We ran HSE06+D3(BJ) on ordered Ta0.75Nb0.25Se2 (space group R3m, no. 160) and found that its volume is 20.5 Å³ per atom. In the lab, unstrained Bi (R-3m) shows a volume of 35.38 Å³/atom (diffraction). We ran HSE12s on alpha-Bi (+1.5% [1-100] uniaxial strain) and found that its volume is 36.1 Å³ per atom. In experiments on unstrained In (I4/mmm), the electron–phonon coupling constant is 0.81. When In (space group I4/mmm, no. 139) (+1.6% [110] uniaxial strain) is calculated with GGA-PBEsol, the electron-phonon coupling constant λ is 0.863 and the electrons' mean free path at 300 K is 10.06 nm. When CuAg2C3N3Se2S (space group Cm, no. 8) is calculated with r2SCAN+D4 (remark: doubtful: it includes the strain energy of another functional's geometry), the energy of mixing from CuAg2C3N3S3 and CuAg2C3N3Se3 in the Cm structure is 0.829 meV/atom. We ran HSE06 hybrid DFT on ordered Hf0.5Zr1.5N2Se (space group Cm, no. 8) and found that its highest zone-centre vibration of the computed cell is 686.9 cm⁻¹ and its energy of mixing from Hf2N2Se and Zr2N2Se in the P-3m1 structure is 0.224 meV/atom. When GaAlTe2 (space group P-6m2) is calculated with vdW-DF2, the computed smallest direct gap is 0.354 eV. We ran PET-MAD-S 1.6+D3(BJ) (machine-learned potential) on Sn3GeSi6 (space group R3m) (+2.25% shear strain between [0001] and [11-20]) (remark: without LO-TO splitting) and found that its highest zone-center phonon is 469 cm⁻¹. When La2TiNbGe2 (space group P-4m2, no. 115) ((001) plane strained biaxially by +2%) is calculated with AM05, the volume is 22.8 Å³ per atom.